antifluorite lithium sulphide, -2.4% biaxial strain in the (111) plane by PBEsol → bulk modulus 48 GPa [experiment: unstrained Li2S (Fm-3m): bulk modulus = 52 GPa]
SiC (P3m1), +1% uniaxial strain along [1-100] by PBEsol → energy relative to the unstrained cell 1.461 meV/atom, uniaxial stress, positive in tension 4.400 GPa
Ag2CuIn (I-4m2) by PBEsol → resistivity at 300 K 5.4 μΩ cm
villiaumite (sodium fluoride) by HSE06@PBE → computed smallest direct gap 8.442 eV [experiment: band gap = 11.5 eV]
ScAu2 (I4/mmm) by PBEsol → volume 17.8 Å³/atom
TiMoC (P3m1) by PBEsol → formation energy -0.52 eV/atom
TaWMoN3 (P3m1) by SevenNet-0 (machine-learned potential) (remark: without LO-TO splitting) → highest zone-center phonon 633 cm-1
SiSe2 (P3221) by PBEsol → hole mass (harmonic mean over directions) 0.804 m_e, shear modulus (Hill average) 11.29 GPa, Young's modulus (Hill average) 29.86 GPa, elastic constant C11 37.90 GPa, elastic constant C12 25.34 GPa
Mg2FeBr6 (Fm-3m) by PBEsol → magnetic moment 0.06 μB/atom
nickeline (NiAs) (P63/mmc), -1% biaxial strain in the (0001) plane by r2SCAN → computed band gap 0.00 eV [experiment: unstrained NiAs (niccolite, P63/mmc): band gap = 0 eV (metallic, no gap)]
La4P3Se (Pm-3m) by PBEsol → volume 26.8 Å³/atom
ScGaAl2N4 (I-4) by r2SCAN → computed smallest direct gap 3.930 eV
CaPb3 (Pm-3m), on the lattice of LaPb3 by PBEsol → mean distance to the nearest neighbour 3.451 Å, mean distance from the Ca site to its 12 nearest neighbours 3.451 Å
omega-titanium by GFN1-xTB (tight binding) → volume 18.3 Å³/atom [experiment: Ti (P63/mmc): volume = 17.64 Å³/atom (diffraction)]
stishovite (silicon dioxide) (P4_2/mnm), +2% uniaxial strain along [110], other dimensions held by PBEsol → mean distance to the nearest neighbour 1.769 Å, shortest distance from Si to its first shell of neighbours 1.763 Å, longest distance from Si to its first shell of neighbours 1.861 Å
CaRu2P2 (I4/mmm), on the lattice of LaRu2P2 by PBE → density of states within about 0.2 eV of the Fermi level 0.358 states/eV per atom
HfZrC2 (R-3m) by PBE → density of states within about 0.2 eV of the Fermi level 0.144 states/eV per atom
antifluorite magnesium stannide, at 1 GPa by PET-OMAD-S (machine-learned potential) → bulk modulus 46 GPa [experiment: Mg2Sn (Fm-3m) at ambient pressure: bulk modulus = 41.66 GPa (298 K, adiabatic)]
Ta2CoNi (Pmmm) by PBEsol → volume 13.7 Å³/atom
Hf3TiN4 (Pm-3m) by PBEsol → electron-phonon coupling constant λ 0.831, electrons' mean free path at 300 K 4.057 nm
WC-type niobium mononitride by PBE → density of states within about 0.2 eV of the Fermi level 0.122 states/eV per atom
Ag2InSn (P4/mmm) by PBEsol → lowest optical phonon at the zone centre (negative if imaginary) 57.06 cm⁻¹
zinc telluride (ZnTe), -1.2% biaxial strain in the (001) plane by PBEsol → longitudinal speed of sound in a polycrystal 3.865 km/s, transverse speed of sound in a polycrystal 2.039 km/s, elastic Debye temperature 224.6 K [experiment: ZnTe (F-43m): Debye temperature = 225 K (from low-temperature elastic constants, on a single crystal); unstrained ZnTe (F-43m): longitudinal speed of sound = 3.8 km/s (298 K)]
antifluorite sodium telluride by PW91 → volume 32.8 Å³/atom [experiment: volume = 32.60 Å³/atom (diffraction)]